Formula & Symmetry & System & experimental value & Functional & Remark & Result \\
\hline
CoCr3N4 & P4/mmm, #123 & - & - & r2SCAN & - & net spin moment 0.00 μB/atom \\
Mg2IrGa & F-43m, #216 & - & - & r²SCAN+rVV10 & - & formation energy -0.33 eV per atom \\
CoGe (cobalt monogermanide) & Pnma, #62 & - & - & r2SCAN & - & V/N 13.1 Å³ per atom \\
CuGeAsTe & C2/m, #12 & (001) slab, sites: 1 & - & RPA, on RPBE's structures & - & ΔE_ads of COOH at the RPA level 0.09 eV; ΔE_ads of HCOO at the RPA level 0.11 eV; RPA adsorption energy difference (COOH minus HCOO) -0.03 eV \\
Hf3In2B4 & P-6m2 & - & - & RPA on RPBE's orbitals, for r²SCAN's lowest face & - & surface formation energy calculated within the random-phase approximation (RPA) 0.68 J/m² \\
GaAl2Te3 & Cmc21 & (011) surface & - & r²SCAN+D4 & may be polar & surface energy σ 0.44 J/m² \\
KBa7Bi3Se3 & R3 & - & - & r2SCAN & - & ρ_calc 5.63 g/cm³; energy relative to competing phases 61 meV atom⁻¹; E_coh 3.69 eV per atom \\
TlBa2ReO6 & C2/m & - & - & r2SCAN & - & formation energy -2.29 eV per atom \\
La12CoNi9Ir2Al12 & Pm & (10-1) surface & - & r2SCAN & on the La3CoNi2 side of (10−1), C next to Co and La, H to Co & activation barrier E_a for CH4(ads) dissociation calculated with the r2SCAN functional 0.42 eV; CH4 dissociation barrier starting from the gas-phase molecule at the r2SCAN level 0.27 eV; energy of the CH4 dissociation transition state with the r2SCAN functional 0.27 eV \\
orthorhombic inverse perovskite Sr3SiO & - & - & optical gap 0.84 eV (from a Tauc plot for a direct gap, at room temperature, by diffuse reflectance, on a pressed powder) & HSE06 & - & calculated bandgap 0.76 eV \\
TiSi2O6 & C2 & - & - & G0W0 with the Bethe-Salpeter equation (from r²SCAN) & - & calculated optical bandgap at the G0W0/BSE level 5.32 eV; energy of the lowest-lying direct excitonic state at the G₀W₀+BSE level 5.40 eV; calculated electron–hole binding energy counted in the optical gap E_opt 2.39 eV \\
ThTc & Cmcm, #63 & (010) slab & - & r2SCAN & - & surface energy σ 0.86 J/m² \\
ZrCuSiAs-type LaZnAsO & P4/nmm & neutral Zn vacancy, Zn-rich & - & r2SCAN & - & formation energy E_f 1.54 eV \\
CuSb31O48 & P1, #1 & - & - & HSE06 & - & formation energy -1.23 eV per atom \\
LiHg22Cd8CmS32 & P-42m, #111 & - & - & r²SCAN+rVV10 & the magnetic order is undecided & maximum local magnetic moment 6.65 μ_B; net magnetization 0.05 T; E(lowest non-FM order) − E(FM) 0.0 meV per magnetic atom \\
Pt2CoAl & P4/mmm, #123 & - & - & r2SCAN & - & maximum local magnetic moment 2.05 μ_B; net magnetization 0.00 T; magnitude of the spin polarization at the Fermi level 0.00 %; E(lowest non-FM order) − E(FM) -161 meV per magnetic atom \\
MgMnGa2 & P4/mmm, #123 & (110) slab & - & r2SCAN & - & surface energy σ 0.89 J/m² \\
Zn2GeTe4 & P-3m1 & (0001) surface & - & r²SCAN+rVV10 & - & E_vac − E_F 6.01 eV \\
rocksalt erbium antimonide & - & H_{i} defect & - & r2SCAN & 4f moments left out & single-atom hydrogen binding energy in the host -1.06 eV; ΔV on adding one H atom -1.2 Å^3; H-induced change in net cell magnetic moment (one atom added) 0.00 μ_B \\
Ir2Zn2Sb & Pcca, #54 & - & - & r2SCAN & - & net spin moment 0.00 μB/atom \\
K2Hg & P6_3/mmc, #194 & - & - & r²SCAN+rVV10 & - & formation energy -0.05 eV per atom \\
BaIr2B2 & I4/mmm & (001) surface & - & r2SCAN & - & E_vac − E_F 2.16 eV \\
ZnIn2GeN4 & P-42m, #111 & - & - & r²SCAN+rVV10 & - & net spin moment 0.00 μB/atom \\
VRu3Ir2 & Cmcm, #63 & (021) slab & - & r2SCAN & - & surface energy σ 3.13 J/m² \\